First-principles data

| Formula | Symmetry | System | experiment | Theory | Remark | Calculated smallest direct gap [eV] |
|---|---|---|---|---|---|---|
| Al4P3As | Cm | (010) surface, 9.8 Å film | - | DFT (PBEsol) | - | 1.097 |
| trigonal Al3As2Sb | #156 | (11-20) facet, slab thickness = 4.1 Å | - | HSE06@PBE | - | 2.541 |
| monoclinic InNbO4 | - | (001) facet, slab thickness = 5.2 Å | - | PBE0@PBE | - | 5.232 |
| Ga2GeSiO7 | Cm | (010) surface, 12.2 Å film | - | HSE06@PBE | - | 3.704 |
| B2NP | R3m | (11-20) surface, 8.7 Å film | - | HSEsol | - | 1.865 |
| In2GaAlP4 | P3m1 | (11-20) surface, 8.1 Å film | - | HSE06@PBE | - | 2.445 |
| WSTe | P63mc | sheet, 1 layer | - | WC | - | 1.693 |
| 3C-CSi | #216 | (110) facet, H-terminated 4.6 Å slab | bulk CSi (3C, F-43m): smallest direct gap = 6.0 eV (298 K) | DFT (LDA) | - | 2.777 |
| HfZrTiSe6 | R3 | sheet, 1 layer | - | PBE+D3(BJ) | doubtful: the gap is so narrow that the bands may be crossed or inverted | 0.574 |
| TiSiC2 | P3m1 | (11-20) surface, 8.1 Å film | - | DFT (PBEsol) | - | 1.060 |
| M-O4TaY | #15 | (010) facet, slab thickness = 16.6 Å | bulk O4TaY (C2/c): band gap = 5.0 eV (transmittance) | PBE0@PBE | - | 6.234 |
| tetragonal AsBeLi | #129 | (100) facet, slab thickness = 7.5 Å | - | DFT (PBE) | - | 1.569 |
| wurtzite ZnO | P63mc | (10-10) surface, 5.7 Å film | bulk ZnO (adamantine, P63mc): band gap = 3.3 eV (300 K) | DFT (LDA) | - | 1.285 |
| MoSeTe | P-3m1 | sheet, 4 layers | - | HSE06@PBE | - | 1.865 |
| rhombohedral ordered Hg0.5Zn0.5S | #160 | (11-20) facet, slab thickness = 7.9 Å | - | optB86b-vdW | - | 1.361 |
| orthorhombic N2SiZn | #33 | (100) facet, slab thickness = 5.2 Å | - | HSE06@PBE | - | 3.783 |
| orthorhombic GeSi4Sn | #44 | (010) facet, H-terminated 12.0 Å slab | - | HSE06@PBE | - | 1.043 |
| tetragonal BeLiP | #129 | (100) facet, slab thickness = 9.0 Å | - | HSE06@PBE | - | 2.291 |
| polar orthorhombic HfO2 | #29 | (100) facet, slab thickness = 10.4 Å | bulk HfO2 (monoclinic, P21/c): smallest direct gap = 5.61 eV (powder, 300 K, diffuse reflectance) | AM05 | - | 4.131 |
| InSb-I | - | (110) facet, slab thickness = 11.7 Å | bulk InSb (sphalerite, F-43m): band gap = 0.18 eV (at Γ) | DFT (LDA) | - | 0.400 |
| monoclinic GeS2Se2Sn | #6 | 2D sheet, 3L | - | hybrid DFT (HSE06) | - | 0.689 |
| BaSrTiO4 | I4mm | (100) surface, 9.8 Å film | - | DFT (PBEsol) | - | 2.006 |
| orthorhombic Ag2O4S | #70 | - | - | HSE06@PBE | - | 3.221 |
| α-cristobalite O2Si | #96 | (001) facet, slab thickness = 7.0 Å | bulk O2Si (P42/mnm): optical gap = 8.75 eV (single crystal, 290 K, optical absorption threshold) | DFT (PBEsol) | - | 3.577 |